Task: estimate the PET-OMat-S+D3(BJ) (machine-learned potential) result for triclinic AlBr2I (space group P-1) (at 6 GPa) (remark: without LO-TO splitting).
Answer: highest Γ-point phonon frequency 438 1/cm

Task: estimate the HSE03 result for TaNb2Co6Ga3 (space group Immm).
Answer: near-Fermi-level density of states (DOS, window half-width ≈ 0.4 eV) 0.307 states/eV per atom, degree of spin polarisation around EF -8.69 % and max. atomic spin moment ms 1.403 Bohr magnetons

Q: What does r2SCAN+SOC give for orthorhombic K2PtSe2 (space group Immm)?
A: The calculated energy gap is 1.2 eV.

Task: estimate the r2SCAN+SOC result for hexagonal molybdenum(VI) oxide (MoO3) (space group P63) (biaxial ε∥ = -1.2%, (10-10) plane).
Answer: calculated energy gap 2.6 eV
Experimentally, unstrained MoO3 (orthorhombic alpha-MoO3, Pnma) has a band gap of 3.2 eV.

Task: estimate the hybrid DFT (HSE06) result for monoclinic Nb2Ta (space group C2/m) (+1.5% uniaxial strain parallel to [100]).
Answer: min. optical phonon freq. at Γ (imag. as negative) 137.9 1/cm

Q: What does hybrid DFT (HSE06) give for Au6LiAg (space group Cmmm) (+0.75% uniaxial strain along [010])?
A: The calculated energy gap is 0.0 eV.

Q: What does r2SCAN+rVV10 give for ilmenite-type zinc metastannate (space group R-3) (+3.6% uniaxial strain parallel to [0001])?
A: The strain energy per atom is 8.280 meV/atom and the uniaxial tensile stress (negative in compression) is 6.570 GPa.

Task: estimate the DFT (LDA) result for Ba2CaS3 (space group P-3m1).
Answer: atomic volume 28 A^3/atom

Q: What does hybrid DFT (HSE06) give for SrNiSi (space group P4/nmm)?
A: The calculated energy gap is 0.0 eV.

Task: estimate the DFT (PBEsol) result for tetragonal HgSb4Sn2Zn (space group I-4) (shear strain of +3% between the [110] and [001] directions).
Answer: min. optical phonon freq. at Γ (imag. as negative) 30.37 1/cm

Task: estimate the PET-OMat-S (machine-learned potential) result for tetragonal HfIn6Sc4Ti (space group I4/mmm) (biaxial ε∥ = +2.25%, (001) plane).
Answer: min. optical phonon freq. at Γ (imag. as negative) 62.58 1/cm

Task: estimate the DFT (PBEsol) result for monoclinic GaSnY6Zn4 (space group C2/m).
Answer: near-Fermi-level density of states (DOS, window half-width ≈ 0.4 eV) 0.702 states/eV per atom, modulus of rigidity (Hill average) 37.84 GPa, VRH-averaged elastic modulus E 95.90 GPa, Poisson's ratio (Voigt–Reuss–Hill average) 0.267, longitudinal sound speed in the polycrystalline material 4.438 km/s and polycrystalline transverse sound velocity 2.502 km/s

Task: estimate the r2SCANh result for Ga7P3As3Sb (space group R3m) (-1.2% uniaxial strain along [0001]).
Answer: calculated energy gap 0.7 eV

Task: estimate the DFT (PBEsol) result for tetragonal IrRh2Zn (space group I-4m2) (remark: without LO-TO splitting).
Answer: highest Γ-point phonon frequency 252 1/cm

Q: What does r2SCAN+SOC give for rhombohedral LaLiSTe (space group R-3m) (biaxial ε∥ = +0.75%, (10-10) plane)?
A: The strain energy per atom is 0.645 meV/atom and the average in-plane normal stress (+ tensile, − compressive) is 0.490 GPa.

Q: What does DFT (r2SCAN) give for rhombohedral AuBrO2Sr2 (space group R-3m)?
A: The calculated energy gap is 2.9 eV.